r2SCAN+rVV10 run on CaCsSCl in R3m finished: volume per atom = 30 A^3/atom
optPBE-vdW run on Mo2Ge3 in I4/mmm finished: volume per atom = 16 A^3/atom
MS-B86bl run on TaPd2Pt in P4/mmm finished: volume per atom = 15 A^3/atom
PBEsol+D3(BJ) run on MgCd3S4 in P3m1, -1.5% uniaxial strain along [0001] finished: volume per atom = 24 A^3/atom
PET-OMAD-S (machine-learned potential) run on Ba2La2TeS3 in Cm finished: volume per atom = 30 A^3/atom
BEEF-vdW run on Cd4HgS3Te2 in R3m finished: volume per atom = 31 A^3/atom
MS0 run on YLuV2O8 in I-4m2 finished: volume per atom = 13 A^3/atom
DFT-PBEsol run on SiCN2 in Pmn21 finished: volume per atom = 9 A^3/atom
DFT-r2SCAN run on CsSrTlCl6 in P312 finished: volume per atom = 38 A^3/atom
DFT (LDA) run on delta-Pd2Al3 in P-3m1, at 3 GPa finished: volume per atom = 15 A^3/atom
OFR2 run on LaPdSi in I41md, +0.75% uniaxial strain along [110] finished: volume per atom = 22 A^3/atom
CHGNet 0.3.0+D3(BJ) (machine-learned potential) run on CuGaI4 in I-4 (remark: doubtful: it relaxed to a cell whose proportions differ from the given one's by over 8%) finished: volume per atom = 34 A^3/atom; vs lab value: volume = 35.91 Å³/atom (diffraction)